Simulation summary

Task: estimate the r2SCAN meta-GGA result for MnAl₂ (#71).
Answer: shear modulus μ 80 GPa and modulus of elasticity 188 GPa

Task: estimate the r²SCAN+U result for epsilon-diiron trioxide.
Answer: shear modulus μ 66 GPa and modulus of elasticity 176 GPa
Experiment gives Fe2O3 (R-3c) a shear modulus of 91 GPa and a Young's modulus of 228 GPa (298 K).

Q: What does r2SCAN meta-GGA give for FrRaHgSb (#216)?
A: The shear modulus μ is 11 GPa and the modulus of elasticity is 28 GPa.

Task: estimate the r2SCAN meta-GGA result for MnAl₃C₃ (#160).
Answer: shear modulus μ 81 GPa and modulus of elasticity 206 GPa

Q: What does r2SCAN meta-GGA give for Be₆P₃N (#1)?
A: The shear modulus μ is 47 GPa and the modulus of elasticity is 122 GPa.

Q: What does r2SCAN meta-GGA give for Mg3CrRu2 (I-4m2)?
A: The shear modulus μ is 43 GPa and the modulus of elasticity is 109 GPa.

Q: What does r²SCAN+U give for NiPd₂F₆ (#136)?
A: The shear modulus μ is 19 GPa and the modulus of elasticity is 54 GPa.

Q: What does r2SCAN meta-GGA give for YZn2 (Imma)?
A: The shear modulus μ is 46 GPa and the modulus of elasticity is 115 GPa.

Q: What does r²SCAN+U give for CuO (P42/m)?
A: The shear modulus μ is 45 GPa and the modulus of elasticity is 125 GPa.
Measurements on CuO (C2/c) find a shear modulus of 47 GPa (polycrystal, measured elastic data extrapolated to full density) and a Young's modulus of 125 GPa (polycrystal, measured elastic data extrapolated to full density).

Task: estimate the r2SCAN meta-GGA result for antifluorite dicalcium silicide.
Answer: shear modulus μ 27 GPa and modulus of elasticity 66 GPa

Task: estimate the r2SCAN meta-GGA result for LaPa₃O₄ (#221).
Answer: shear modulus μ 93 GPa and modulus of elasticity 239 GPa

Task: estimate the r2SCAN meta-GGA result for WFeB (#62) (spin polarization neglected).
Answer: shear modulus μ 177 GPa and modulus of elasticity 455 GPa